Calculated properties

FeP (space group C2/m)
functional: r²SCAN
K0: 213 GPa
expt.: FeP (MnP-type orthorhombic, Pnma): bulk modulus = 205 GPa (high-pressure diffraction)

NaNiO2 (space group P21/c), (010) surface, 9.0 Å film
functional: r2SCAN+rVV10
magnetic moment per atom: 0.25 μB/atom